Calculated properties

Experimentally, Ge (P63/mmc) has a highest zone-centre phonon of 299 cm⁻¹ (4-layer polytype, powder, Raman). At the PBEsol level, hexagonal-diamond germanium (P6₃/mmc) (remark: without LO-TO splitting) shows a highest zone-center phonon frequency of 289 cm⁻¹.
According to vdW-DF-cx, cubic tungsten(VI) oxide (-4.5% axial strain along [001] at fixed cross-section) (remark: without LO-TO splitting) has a highest zone-center phonon frequency of 812 cm⁻¹.
According to PBE, ordered Ge₀.₅Si₀.₅O₂ (P2₁) has a formation energy of -2.1 eV per atom.
According to revPBE, Al₂NP (R3m) (-0.75% equibiaxial strain in (0001)) has an energy relative to the unstrained cell of 1.257 meV/atom and a mean in-plane stress, positive in tension of -1.731 GPa.
According to LDA, a two-dimensional crystal of bismuth(III) sulfide (uniaxial ε = +1.5% along the shortest lattice translation) has a mean electron effective mass of 0.14 electron masses.
According to PBE+D4, BiSb (F-43m) has a volume of 43 Å³ per atom.
At the SevenNet-0 (machine-learned potential) level, Ni₃ZnB (Pm-3m) shows a formation energy of -0.1 eV per atom.
According to PBEsol, GaAl₂N₃ (C222) has a volume of 11 Å³ per atom.
In experiments on unstrained PtPb (P63/mmc), the volume is 21.49 Å³/atom (diffraction). According to PBE, PtPb (P6₃/mmc) (+1% equibiaxial strain in (10-10)) has a volume of 23 Å³ per atom.
At the PBEsol level, Al3Ga3N4As2 (Amm2) (at 5 GPa) shows a longest distance from As to its first shell of neighbours of 2.513 Å and a change in volume of -4.864 %.
At the PBE level, Co₄SnP (P-6m2) shows a lattice constant a of 4.061 Å, a lattice constant c of 5.118 Å, a density of 8.757 g/cm³, a mean distance to the nearest neighbour of 2.375 Å, a shortest distance from Sn to its first shell of neighbours of 2.344 Å and a longest distance from Sn to its first shell of neighbours of 2.701 Å.
At the PBEsol level, ordered Cd₀.₈Hg₀.₂S (R3m) shows a formation energy of -0.5 eV per atom.
When SrZnO2 (Pnma) is measured, the band gap is 3.95 eV (nanostructure, optical absorption edge). At the PBE level, SrZnO2 (Pnma) shows a computed band gap of 2.3 eV.
At the r2SCAN level, silver copper sulfide (Cmcm) (remark: without LO-TO splitting) shows a highest zone-center phonon frequency of 302 cm⁻¹.
In experiments on Ni2In3 (P-3m1), a = 4.39 Å (experimental value quoted from a crystallographic compilation). At the PBE level, Ni2In3 (P-3m1) shows a lattice constant a of 4.432 Å, a lattice constant c of 5.369 Å, a density of 8.398 g/cm³, a mean distance to the nearest neighbour of 2.659 Å, a shortest distance from Ni to its first shell of neighbours of 2.657 Å and a longest distance from Ni to its first shell of neighbours of 2.972 Å.
According to vdW-DF-cx, A15 Nb₃Au (fixed Nb₃Rh cell) has a density of states within about 0.2 eV of the Fermi level of 1.391 states/eV per atom.
According to PBE, Lu₄Mn₁₃C₄ (Cmmm) has a volume of 14 Å³ per atom.
In experiments on Cr2O3 (R-3c), a = 4.961 Å (corundum, 298 K) and the density is 5.22 g/cm³ (eskolaite). According to PBEsol, corundum-type chromium(III) oxide has a lattice constant a of 4.854 Å, a lattice constant c of 13.74 Å, a density of 5.399 g/cm³, a mean distance to the nearest neighbour of 1.942 Å, a shortest distance from Cr to its first shell of neighbours of 1.942 Å and a longest distance from Cr to its first shell of neighbours of 2.001 Å.
According to PBEsol0, thortveitite-type yttrium pyrosilicate (strained +3.38% in shear between [010] and [100]) has a computed band gap of 7.1 eV.
At the rVV10 level, hcp aluminum (P6₃/mmc) (-0.5% equibiaxial strain in (0001)) (remark: without LO-TO splitting) shows a highest zone-center phonon frequency of 305 cm⁻¹.
In the lab, unstrained BN (hexagonal, P63/mmc) shows a band gap of 6.4 eV (approximate). According to HSE06@PBE, hexagonal boron nitride (+1% equibiaxial strain in (0001), other strain components zero) has a computed band gap of 4.7 eV.
At the revPBE level, ordered Sn₀.₂₅Si₀.₇₅ (P-4m2) shows a volume of 24 Å³ per atom.
In experiments on unstrained SiO2 (P3221), the volume is 12.54 Å³/atom (diffraction). At the PBEsol level, silica (Ima2) (-2.4% equibiaxial strain in (001)) shows a volume of 17 Å³ per atom.
According to GFN1-xTB (tight binding), GeSi2N4 (Pm) (at 4.5 GPa) has a mean electron effective mass of 0.91 electron masses.